With PET-OMAD-S (machine-learned potential), we obtain for chalcopyrite AgGaTe2 an elastic modulus C44 of 23.30 GPa, a max. Γ phonon freq. (computed cell) of 198.8 cm⁻¹, a ν (Hill average) of 0.332, a polycrystalline longitudinal sound velocity of 3.397 km/s, a S-wave velocity of the polycrystalline material of 1.702 km/s and a Debye temperature from elastic constants of 182.9 K. Measurements on it find a longitudinal speed of sound of 2.99 km/s and a Debye temperature of 182 K (calorimetric, low-temperature heat capacity).
With optB88-vdW, we obtain for RbAu3Si (R3m) an elastic modulus C44 of 20.11 GPa, a ν (Hill average) of 0.363, a polycrystalline longitudinal sound velocity of 3.102 km/s, a S-wave velocity of the polycrystalline material of 1.437 km/s and a Debye temperature from elastic constants of 167.6 K.
With PET-OMAD-S (machine-learned potential), we obtain for Mo3GaC2 (P63/mmc) an elastic modulus C44 of 131.3 GPa, a ν (Hill average) of 0.315, a polycrystalline longitudinal sound velocity of 6.154 km/s, a S-wave velocity of the polycrystalline material of 3.196 km/s and a Debye temperature from elastic constants of 464.5 K.
With PET-OMAD-S (machine-learned potential), we obtain for SrPtAl (P-62m) an elastic modulus C44 of 43.23 GPa, a ν (Hill average) of 0.319, a polycrystalline longitudinal sound velocity of 3.836 km/s, a S-wave velocity of the polycrystalline material of 1.977 km/s and a Debye temperature from elastic constants of 238.5 K.
With PET-OMat-S (machine-learned potential), we obtain for MgZn4S4Se (R3m) an elastic modulus C44 of 24.08 GPa, a ν (Hill average) of 0.301, a polycrystalline longitudinal sound velocity of 5.138 km/s, a S-wave velocity of the polycrystalline material of 2.742 km/s and a Debye temperature from elastic constants of 328.2 K.
With PET-OMAD-S (machine-learned potential), we obtain for TaCuGa2 (P4/mmm) an elastic modulus C44 of 71.71 GPa, a ν (Hill average) of 0.296, a polycrystalline longitudinal sound velocity of 4.525 km/s, a S-wave velocity of the polycrystalline material of 2.435 km/s and a Debye temperature from elastic constants of 332.3 K.
With MACE-MPA-0 (machine-learned potential), we obtain for ReAlB4 (P6/mmm) an elastic modulus C44 of 47.46 GPa and a ν (Hill average) of 0.380.
Calculations on CsBe4P3 (P4/mmm) with PET-OMat-S (machine-learned potential) yield an elastic modulus C44 of 29.55 GPa, a ν (Hill average) of 0.203, a polycrystalline longitudinal sound velocity of 5.691 km/s, a S-wave velocity of the polycrystalline material of 3.475 km/s and a Debye temperature from elastic constants of 442.7 K.
With PBEsol, we obtain for Si3Ge2Sn (I-4m2) an elastic modulus C44 of 56.08 GPa, a ν (Hill average) of 0.245, a Vickers hardness predicted by an empirical model of 6.850 GPa, a polycrystalline longitudinal sound velocity of 5.657 km/s, a S-wave velocity of the polycrystalline material of 3.288 km/s and a Debye temperature from elastic constants of 382.1 K.
With BEEF-vdW, we obtain for TaCr2Mn (F-43m) an elastic modulus C44 of 79.60 GPa, a ν (Hill average) of 0.309, a polycrystalline longitudinal sound velocity of 5.902 km/s, a S-wave velocity of the polycrystalline material of 3.100 km/s and a Debye temperature from elastic constants of 438.7 K.
Calculations on anatase TiO2 (I41/amd) with r²SCAN yield an elastic modulus C44 of 50.26 GPa, a ν (Hill average) of 0.356, a polycrystalline longitudinal sound velocity of 8.525 km/s, a S-wave velocity of the polycrystalline material of 4.032 km/s and a Debye temperature from elastic constants of 599.1 K. Measurements on TiO2 (rutile, P42/mnm) find a Poisson's ratio of 0.27 (ceramic, fully dense), a longitudinal speed of sound of 9.21 km/s, a transverse speed of sound of 5.14 km/s (polycrystal) and a Debye temperature of 752 K (350 to 700 K, calorimetric, average from high-temperature heat capacity, heat capacity Debye fit).
With SevenNet-l3i5 (machine-learned potential), we obtain for Cu2NiSiS4 (I-42m) (remark: not the ground state) an elastic modulus C44 of 37.11 GPa, a ν (Hill average) of 0.364, a polycrystalline longitudinal sound velocity of 5.361 km/s, a S-wave velocity of the polycrystalline material of 2.477 km/s and a Debye temperature from elastic constants of 320.2 K.
Calculations on In4BP5 (I-4m2) with PET-MAD-S 1.6 (machine-learned potential) yield an elastic modulus C44 of 45.48 GPa, a ν (Hill average) of 0.292, a Vickers hardness predicted by an empirical model of 5.587 GPa, a polycrystalline longitudinal sound velocity of 5.221 km/s, a S-wave velocity of the polycrystalline material of 2.830 km/s and a Debye temperature from elastic constants of 333.2 K.
Calculations on In2Al2AsBi3 (P3m1) with PBEsol yield an elastic modulus C44 of 16.07 GPa, a ν (Hill average) of 0.304, a polycrystalline longitudinal sound velocity of 3.313 km/s, a S-wave velocity of the polycrystalline material of 1.757 km/s and a Debye temperature from elastic constants of 183.4 K.
With PET-OMat-S+D3(BJ) (machine-learned potential), we obtain for In3Ga2Al2Sb7 (R3m) an elastic modulus C44 of 18.54 GPa, a ν (Hill average) of 0.296, a Vickers hardness predicted by an empirical model of 3.173 GPa, a polycrystalline longitudinal sound velocity of 3.721 km/s, a S-wave velocity of the polycrystalline material of 2.004 km/s and a Debye temperature from elastic constants of 210.9 K.
Calculations on Cs2TiBr4Cl2 (I4/mmm) with PET-OMat-S (machine-learned potential) yield an elastic modulus C44 of 4.97 GPa, a ν (Hill average) of 0.287, a polycrystalline longitudinal sound velocity of 1.973 km/s, a S-wave velocity of the polycrystalline material of 1.078 km/s and a Debye temperature from elastic constants of 108.1 K.
Calculations on CsCaSb (P4/nmm) with PET-OMat-S+D3(BJ) (machine-learned potential) yield an elastic modulus C44 of 5.73 GPa, a ν (Hill average) of 0.289, a polycrystalline longitudinal sound velocity of 2.820 km/s, a S-wave velocity of the polycrystalline material of 1.537 km/s and a Debye temperature from elastic constants of 147.0 K.
Calculations on Mg3Rh2Cu (P4/mmm) with PET-OMAD-S (machine-learned potential) yield an elastic modulus C44 of 66.27 GPa, a ν (Hill average) of 0.276, a polycrystalline longitudinal sound velocity of 5.186 km/s, a S-wave velocity of the polycrystalline material of 2.884 km/s and a Debye temperature from elastic constants of 390.0 K.
Calculations on SrCuAsF (P4/nmm) with SevenNet-0 (machine-learned potential) yield an elastic modulus C44 of 23.85 GPa, a ν (Hill average) of 0.329, a polycrystalline longitudinal sound velocity of 3.945 km/s, a S-wave velocity of the polycrystalline material of 1.990 km/s and a Debye temperature from elastic constants of 250.7 K.
With PET-OMat-S (machine-learned potential), we obtain for In2GeSTe2 (P3m1) an elastic modulus C44 of 14.44 GPa, a ν (Hill average) of 0.314, a polycrystalline longitudinal sound velocity of 3.062 km/s, a S-wave velocity of the polycrystalline material of 1.595 km/s and a Debye temperature from elastic constants of 176.4 K.
With MACE-MPA-0 (machine-learned potential), we obtain for Ag2TlPBr6 (R-3) an elastic modulus C44 of 3.86 GPa, a ν (Hill average) of 0.332, a polycrystalline longitudinal sound velocity of 2.030 km/s, a S-wave velocity of the polycrystalline material of 1.019 km/s and a Debye temperature from elastic constants of 105.8 K.
With PET-MAD-S 1.6 (machine-learned potential), we obtain for SrPdTe (P-6m2) an elastic modulus C44 of 24.27 GPa, a ν (Hill average) of 0.288, a polycrystalline longitudinal sound velocity of 3.914 km/s, a S-wave velocity of the polycrystalline material of 2.136 km/s and a Debye temperature from elastic constants of 236.9 K.
Calculations on Au2Ni3Sn2 (R-3m) with MACE-MPA-0 (machine-learned potential) yield an elastic modulus C44 of 20.50 GPa, a ν (Hill average) of 0.390, a polycrystalline longitudinal sound velocity of 3.756 km/s, a S-wave velocity of the polycrystalline material of 1.597 km/s and a Debye temperature from elastic constants of 212.1 K.
Calculations on InGa2Al2Sb5 (I-4m2) with PET-OMat-S (machine-learned potential) yield an elastic modulus C44 of 32.97 GPa, a ν (Hill average) of 0.258, a Vickers hardness predicted by an empirical model of 3.790 GPa, a polycrystalline longitudinal sound velocity of 3.977 km/s, a S-wave velocity of the polycrystalline material of 2.273 km/s and a Debye temperature from elastic constants of 238.5 K.